Co2CCl2 (#164) / rVV10 / magnetic moment: 0.36 μB/atom
Fe6PtNi (#123), [110] axis strained uniaxially by +0.75% / EAM (force field) (remark: doubtful: it relaxed to a cell whose proportions differ from the given one's by over 8%) / energy relative to the unstrained cell: 0.238 meV/atom / uniaxial stress, positive in tension: 0.885 GPa
TaVCN (#174), at the lattice parameters of TaNbCN / DFT-r2SCAN / mean distance to the nearest neighbour: 2.075 Å / mean distance from the V site to its first shell of neighbours: 2.138 Å
CdSe (P3221), on the lattice of HgSe / PET-OMAD-S+D3(BJ) (machine-learned potential) / bulk modulus: 34 GPa [experiment: unstrained CdSe (wurtzite, P63mc): bulk modulus = 53 GPa]